Ta<sub>2</sub>NiBa<sub>3</sub>O<sub>9</sub> (No. 164) was studied in r²SCAN+rVV10 (remark: in its own antiferromagnetic order), where its total magnetic moment per atom equals 0.00 μB/atom.

cubic Laves phase Cr<sub>2</sub>Nb was studied in PBE+D3, where its elastic tensor component C<sub>33</sub> equals 321 GPa, its elastic tensor component C<sub>44</sub> equals 72.3 GPa and its elastic tensor component C<sub>66</sub> equals 72.3 GPa.

Within r²SCAN0, KAl<sub>3</sub>S<sub>2</sub>O<sub>14</sub>H<sub>6</sub> (No. 166) is found to have an enthalpy of formation of -2.05 eV/atom. Measurements on it find a formation enthalpy of -5169.7 kJ/mol (298.15 K).

Within r²SCANh, α-La<sub>2</sub>S<sub>3</sub> is found to have a cell volume per atom of 25.2 Å³ per atom. When it is measured, the volume is 25.78 Å³/atom (diffraction).

Within revPBE, YNiGe3 (Cmmm) is found to have a cell volume per atom of 18.6 Å³ per atom.

Within HSE06+D3, rutile-type RuO<sub>2</sub> (remark: without LO-TO splitting) is found to have a highest-frequency Γ mode without LO–TO splitting of 810 cm-1. In the lab, it shows a highest zone-centre phonon of 716 cm⁻¹ (rutile, single crystal, B2g, highest of Raman-active modes only, Raman scattering).

Within PBE0, mullite-type Ga<sub>4</sub>Bi<sub>2</sub>O<sub>9</sub> is found to have an elastic tensor component C<sub>33</sub> of 221 GPa, an elastic tensor component C<sub>44</sub> of 68.7 GPa and an elastic tensor component C<sub>66</sub> of 77.4 GPa.

TlAsSe2 (P21/c) was studied in B3LYP (remark: it relaxed far from the starting structure), where its lattice parameter a equals 6.824 Å, its b equals 26.018 Å, its c-axis length equals 13.433 Å and its beta equals 103.53 deg.

Within SCAN, SrMn2As2 (P-3m1) is found to have a m<sub>spin</sub>(Mn) of 4.01 μB. In experiments on it, the ordered moment is 3.6 μB (for Mn, give or take 0.2, at 5 K, by neutron diffraction, on a single crystal).

Within AM05, Ag<sub>5</sub>IO<sub>6</sub> (No. 167) is found to have a cell volume per atom of 13.5 Å³ per atom. In the lab, it shows a volume of 13.63 Å³/atom (diffraction).

Ba2YInTe5 (Cmc21) (on the r2SCAN+rVV10 structure) was studied in HSE06 hybrid DFT, where its theoretical band gap E<sub>g</sub> equals 1.38 eV. In experiments on it, the band gap is 1.36 eV (powder, diffuse reflectance).

Within r2SCAN meta-GGA, buetschliite (K<sub>2</sub>CaC<sub>2</sub>O<sub>6</sub>) is found to have a cohesive energy E<sub>coh</sub> of 5.44 eV/atom.

Within HSE06 hybrid DFT, EuRu4Sb12 (Im-3) is found to have a lattice parameter a of 9.284 Å. Experiment gives EuRu4Sb12 (Im-3) a = 9.282 Å (X-ray diffraction).

Within GGA-PBEsol, CsCeCdSe3 (Cmcm) is found to have an enthalpy of formation of -1.28 eV/atom.

half-Heusler ZrCoSb (F-43m) was studied in BEEF-vdW, where its theoretical minimum direct band gap equals 1.74 eV.

potassium blue bronze (Mo<sub>10</sub>K<sub>3</sub>O<sub>30</sub>) was studied in BEEF-vdW, where its enthalpy of formation equals -2.02 eV/atom.